Calculated properties

Rb3CO3F (P63/m) by GGA-PBEsol -> CBM effective mass 0.54 m0
Mg6SeTe5 (R3) by r²SCAN -> V/N 32.4 Å^3/atom
SrAg2SiS3Se (P1) by r²SCAN -> V/N 22.8 Å^3/atom
WPt2 (Immm), +2% biaxial strain in the (001) plane by r2SCAN+D3(BJ)-ATM -> average DOS within approximately ±0.2 eV of the Fermi level 0.542 states/eV per atom, average vF 5.701 10⁵ m/s, energy relative to the unstrained structure 22.43 meV atom⁻¹, direction-averaged in-plane stress σip (positive for tension) 11.47 GPa
YPd2Ge2 (I4/mmm), +1% uniaxial strain along [100] by GAM -> average DOS within approximately ±0.2 eV of the Fermi level 0.559 states/eV per atom, energy relative to the unstrained structure 0.446 meV atom⁻¹, uniaxial stress (+ tensile, − compressive) 0.763 GPa
BaIn2Sb (P4mm) by HSE (remark: without LO-TO splitting) -> highest optical phonon frequency at Γ 133 1/cm
Hg3CdSSe3 (R3m) by HSE (remark: doubtful: it includes the strain energy of another functional's geometry) -> formation energy per atom -0.21 eV atom⁻¹
ZrCu2Ga (Fm-3m), -0.75% uniaxial strain along [111] by HSE (remark: without LO-TO splitting) -> highest optical phonon frequency at Γ 217 1/cm
ScSb3STe5 (Pm) by rVV10 (remark: without LO-TO splitting) -> highest optical phonon frequency at Γ 217 1/cm
ZrRuCoP2 (I-4m2) by r²SCAN -> bulk resistivity × MFP, c direction 8.648 10⁻¹⁶ Ω m²
TiV2Co6Sn3 (Immm), at 4 GPa by GGA-PBEsol -> lowest zone-center optical phonon frequency (negative if imaginary) 84.80 1/cm
SbF3 (Ama2), at 1.5 GPa by LDA -> calculated VBM–CBM gap 4.38 eV [observed: SbF3 (Ama2) at ambient pressure: optical gap 4.3 eV (UV-vis-NIR absorption edge)]
MoHfFeAl (P4mm) by HSE (remark: doubtful: it includes the strain energy of another functional's geometry) -> formation energy per atom 0.02 eV atom⁻¹
Hf3FeAl4 (P4/mmm) by PET-OMat-S (machine-learned potential) -> V/N 17.0 Å^3/atom
In8SnPb (C2/m), -0.8% equibiaxial strain in (010) by HSE12s -> V/N 27.1 Å^3/atom
InAsS4 (I-4) by GGA-PBEsol (remark: without LO-TO splitting) -> highest optical phonon frequency at Γ 401 1/cm
Ni2Ge (P63/mmc) by SevenNet-l3i5 (machine-learned potential) -> formation energy per atom -0.30 eV atom⁻¹ [observed: Ni2Ge (Pnma): formation enthalpy -111 kJ/mol]
Sc4Ag4AlGa3 (Imm2) by MACE-MPA-0 (machine-learned potential) (remark: doubtful: the cell and its end members may not have kept one structure) -> energy relative to the composition-weighted average of ScAgGa and ScAgAl in their P-6m2 forms -0.274 meV atom⁻¹
B20 MnSi (P213) by r²SCAN -> V/N 11.8 Å^3/atom [observed: volume 11.82 Å³/atom (diffraction)]
Ag2GeS3 (Cmc21) by r2SCAN+SOC -> calculated VBM–CBM gap 0.92 eV [observed: band gap 1.98 eV (optical absorption edge)]
NbMoGe2 (Imm2) by GGA-PBEsol -> electrical resistivity at 300 K 44.6 uOhm cm
NaBO2 (Cmc21), -3% uniaxial deformation along [010] by vdW-DF3-opt2 -> calculated min. direct gap 3.927 eV
LuPd4In (F-43m), lattice fixed to that of LuCu4In by TASK -> average DOS within approximately ±0.2 eV of the Fermi level 0.434 states/eV per atom
MoRu2Ni (P4/mmm) by r²SCAN (remark: without LO-TO splitting) -> highest optical phonon frequency at Γ 222 1/cm